DFT results

formula, symmetry, method, remark, result, observed
Ag5ZnAl, Cmcm, r²SCAN, -, "L* 88; CIELAB a* (+ red, − green) -1; b* value 4; colour coordinate C* (CIELAB) 4", -
WZn6, Fm-3m, r²SCAN, "metallic, and in good metals electrons carry most of the heat", Pugh ratio (K/G) 1.98; compressional wave velocity 4.72 km/s; transverse elastic wave velocity v_t 2.59 km/s; average speed of sound 2.89 km/s; Debye temperature (Θ_D) 343 K; glass limit of κ_lat 0.88 W/(m·K), -
BiOF, P2_1/c, r²SCAN, -, V/N 17 Å3/atom, BiOF (P4/nmm): volume = 14.66 Å³/atom (diffraction)
Li2U3O7(PO4)2, I4_1/amd, r²SCAN, -, incompressibility 74 GPa, -
Cs2NiPuO6, P-3m1, r2SCAN+U, -, V/N 19 Å3/atom, -
NiSbS, Pmn2_1, r²SCAN, -, partial DOS of Ni 3d states at E_F per eV and Ni atom 0.68; partial DOS of Sb 5s states at E_F per eV and Sb atom 0.096; partial DOS of Sb 5p states at E_F per eV and Sb atom 0.24; partial DOS of S 3p states at E_F per eV and S atom 0.22, -
Mg3Pd4Al7, C2/m, r²SCAN, -, C44 36.0 GPa; C55 12.9 GPa; C66 56.4 GPa; C15 -0.9 GPa; C25 -4.6 GPa; C35 4.8 GPa, -
HfZr8, P6/mmm, r²SCAN, -, C11 177 GPa; C12 68.9 GPa; C13 46.7 GPa; C33 218 GPa; C44 43.2 GPa, -
Sr2RhSn8, P4/mmm, r²SCAN, -, "plasma energy 3.30 eV; root-mean-square Fermi velocity 6.58 ×10⁵ m/s; ρ·λ 32.1 ×10⁻¹⁶ Ω m²; ω_p,min 2.59 eV; maximum plasma frequency 3.60 eV; ρ × λ (best axis) 27.8 ×10⁻¹⁶ Ω m²", -
Cs3CrO4, C2, HSE, -, calculated VBM–CBM gap 2.4 eV, -
HfPd5Ge, P4/mmm, r²SCAN, -, incompressibility 177 GPa, -
Cs3Cr2O8H, C2/c, r²SCAN, -, 1s orbital population per H atom (occupied states) 0.3; centre of gravity of the occupied H 1s states with respect to the top of the valence band -5.72 eV, -
Zr6PdIn, I4/mmm, r²SCAN, -, D(E_F) 0.73 per eV per atom, -
CsGaCrF6, Imma, r2SCAN+U, -, electron effective mass m* 0.93 m₀, -
Ba2SrGe6, Immm, r²SCAN, -, σ_abs/V for a small spherical nanoparticle in water at λ = 400–700 nm 9.2 μm²/μm³; σ_abs/V for a small spherical nanoparticle in water at λ = 700–1350 nm 7.8 μm²/μm³, -
ScZr2TiCo2, Ibam, r²SCAN, -, real part of the relative permittivity at 633 nm 6.7; imaginary part of the dielectric function at 633 nm 27, -
La3RhIn3Ge2, P-62m, r²SCAN, -, 4p orbital population per Ge atom (occupied states) 2.8; Ge 4p-band center vs. E_F (occupied states) -2.36 eV, -
La2Ni3RuGe4, P-4m2, r²SCAN, -, ρ × λ (worst axis) 98.7 ×10⁻¹⁶ Ω m², -
CaMg4Pd, Pmma, r²SCAN, -, mean Bader charge on calcium atoms 1.29 e; mean Bader charge on magnesium atoms 0.73 e; mean Bader charge on palladium atoms -4.20 e, -
Y3Ru2Ir, P4/mmm, r²SCAN, -, 4d orbital population per Y atom (occupied states) 2.0; Y 4d-band center vs. E_F (occupied states) -2.02 eV; 4d orbital population per Ru atom (occupied states) 7.5; Ru 4d-band center vs. E_F (occupied states) -1.40 eV; 5d orbital population per Ir atom (occupied states) 8.1; Ir 5d-band center vs. E_F (occupied states) -2.37 eV, -
FeRh5Zn2B2, P4/mbm, r²SCAN, -, partial DOS of Fe 3d states at E_F per eV and Fe atom 0.24; partial DOS of Rh 4d states at E_F per eV and Rh atom 0.33; partial DOS of Zn 3d states at E_F per eV and Zn atom 0.006; partial DOS of B 2p states at E_F per eV and B atom 0.12, -
Ca3ScGa4, P4/mmm, r²SCAN, -, V/N 23 Å3/atom, -
Sc4AsP2S, P2/m, r²SCAN, -, incompressibility 100 GPa, -
Mn5Fe3, Cmmm, r²SCAN, -, average Bader volume per Mn atom 12.4 Å3; average Bader volume per Fe atom 13.1 Å3, -
Sc3Ni8Ir, R3m, r²SCAN, -, formation energy -0.4 eV/atom, -
CuAu, Pmma, r²SCAN, -, D(E_F) with spin-orbit interaction 0.29 per eV per atom, -
BaCaP4O12, P2_1/c, r²SCAN, -, shortest P–O bond length 1.48 angstrom; shortest Ca–O bond length 2.29 angstrom; shortest Ba–O bond length 2.67 angstrom, -
K3TlAc2O6, C2/m, r²SCAN, -, mean Bader charge on potassium atoms 0.81 e; mean Bader charge on thallium atoms 1.42 e; mean Bader charge on actinium atoms 2.19 e; mean Bader charge on oxygen atoms -1.37 e, -
CaAu3Al7, R-3c, r²SCAN, -, elastic shear modulus 48.9 GPa; Young's modulus (Y) 126 GPa; Poisson's ratio 0.29; density 6.86 g/cm³; bulk modulus 101 GPa; universal anisotropy index A^U 0.37, -
gamma-N, -, r2SCAN+rVV10 shifted to the HSE06 gap, -, index of refraction at 589 nm for light polarized perpendicular to the c-axis 1.41; RI at 589 nm (along c) 1.27, "N2 (solid): refractive index = 1.22 (at 488 nm, 60 K)"
Ni5GaB2, Immm, r²SCAN, -, "plasma energy 4.11 eV; root-mean-square Fermi velocity 3.94 ×10⁵ m/s; ρ·λ 12.7 ×10⁻¹⁶ Ω m²; ω_p,min 3.19 eV; maximum plasma frequency 4.91 eV; ρ × λ (best axis) 9.99 ×10⁻¹⁶ Ω m²", -
SrPt2Al9, I4_1/amd, r²SCAN, -, D(E_F) 0.32 per eV per atom, -